DFT results

formula & symmetry & case & experiment & method & V/N [Å^3/atom] \\
\hline
Au4Sn3 & I4/mmm & - & - & PET-OMat-S (machine-learned potential) & 22 \\
orthorhombic ZrCoZn intermetallic & No. 63 & +0.8% uniaxial strain along [001] & - & DFT (LDA) & 14 \\
rhombohedral Pb2 S1 Sc2 Te4 & No. 160 & - & - & r2SCAN+rVV10 & 31 \\
MgMoN2 & P63/mmc & -1% uniaxial strain along [0001] & unstrained MgMoN2 (P63/mmc): volume 9.68 Å³/atom (298 K, diffraction) & DFT (PBEsol) & 9 \\